Computed values

formula & symmetry & system & experiment & theory & remark & result \\
\hline
tetragonal Hf$_4$CN$_2$ & I4/mmm, No. 139 & - & - & GGA-PBEsol & without LO-TO splitting & highest zone-center phonon 655 cm⁻¹ \\
tetragonal SrPbMo$_2$O$_8$ & I-4, No. 82 & - & - & GGA-PBEsol & - & hole mass (harmonic mean over directions) 1.972 m_e; shear modulus (Hill average) 29.82 GPa; Young's modulus (Hill average) 78.79 GPa; highest zone-centre vibration of the computed cell 871.8 cm⁻¹; energy of mixing from SrMoO4 and PbMoO4 in the I41/a structure -0.507 meV/atom; Poisson's ratio (Hill average) 0.321 \\
InAlSb2 & P-4m2 & - & - & GGA-PBEsol & - & calculated band gap 0.48 eV \\
CaC2-I & I4/mmm & +1.5% uniaxial strain along [110] & - & GGA-PBEsol & - & lowest optical phonon at the zone centre (negative if imaginary) 208.0 cm⁻¹ \\
cubic boron nitride & F-43m, No. 216 & at 16 GPa & BN (hexagonal (h-BN), P63/mmc): smallest direct gap = 6.45 eV (film, doped, 300 K, photocurrent excitation spectroscopy) & HSE & - & calculated smallest direct gap 10.74 eV \\
wurtzite zinc(II) sulfide & - & at 10 GPa & ZnS (P63mc) at ambient pressure: shear modulus = 33.3 GPa (single crystal), Young's modulus = 87.3 GPa (single crystal), C11 = 122 GPa (single crystal, ultrasonic), C13 = 46 GPa (single crystal, ultrasonic), C33 = 140 GPa (single crystal, ultrasonic); ZnS (wurtzite (2H), P63mc) at ambient pressure: C12 = 60 GPa (single crystal, 298 K) & PET-OMAD-S (machine-learned potential) & - & shear modulus (Hill average) 31.88 GPa; Young's modulus (Hill average) 87.89 GPa; elastic constant C11 166.0 GPa; elastic constant C12 105.6 GPa; elastic constant C13 86.22 GPa; elastic constant C33 198.2 GPa \\
tetragonal Ga$_2$AlAs$_3$ & I-4m2, No. 119 & +1.5% uniaxial strain along [100] & - & GGA-PBEsol & - & calculated smallest direct gap 0.707 eV \\
tetragonal TiAlN$_2$ & P-4m2, No. 115 & - & Ti0.5Al0.5N (alloy): Young's modulus = 450 GPa (film, approximate, sputtered coating, residual stress -1.5 GPa) & GGA-PBEsol & - & density of states within about 0.2 eV of the Fermi level 0.551 states/eV per atom; mean Fermi velocity 3.133 10⁵ m/s; shear modulus (Hill average) 83.64 GPa; Young's modulus (Hill average) 220.2 GPa; elastic constant C11 342.7 GPa; elastic constant C12 102.3 GPa \\
AlB2-type titanium diboride & - & - & C33 = 439.3 GPa (single crystal), C44 = 250 GPa (single crystal), Poisson's ratio = 0.11 (ceramic, hot pressed), longitudinal speed of sound = 11.3 km/s (ceramic, ultrasonic velocity), transverse speed of sound = 7.31 km/s (typical polycrystalline ceramic, density 4.48 g/cm3), Debye temperature = 820 K (calorimetric, low temperature, acoustic modes only convention, low-temperature heat capacity) & GGA-PBEsol & - & elastic constant C33 476.6 GPa; elastic constant C44 274.3 GPa; Poisson's ratio (Hill average) 0.119; longitudinal speed of sound in a polycrystal 11.68 km/s; transverse speed of sound in a polycrystal 7.681 km/s; elastic Debye temperature 1233 K \\
NaCl-type indium monotelluride & - & at 8 GPa & InTe (I4/mcm) at ambient pressure: band gap = 0.22 eV (polycrystal, optical absorption) & r²SCAN & - & calculated band gap 0.00 eV \\
rhombohedral PdZnF$_6$ & R-3, No. 148 & - & - & LDA & - & calculated band gap 1.71 eV \\
tetragonal LaSn$_2$Pb & P4/mmm, No. 123 & - & - & GGA-PBEsol & - & volume 27.4 Å³ per atom \\